Pr2BiO2 (I4/mmm): calculated and measured properties

Lattice constant c. Experiment gives 13.7 Å (powder). Calculations give 13.23 Å with GGA-PBEsol.

Lattice constant a. Measurements give 4.014 Å (powder). Calculations give 3.944 Å with GGA-PBEsol.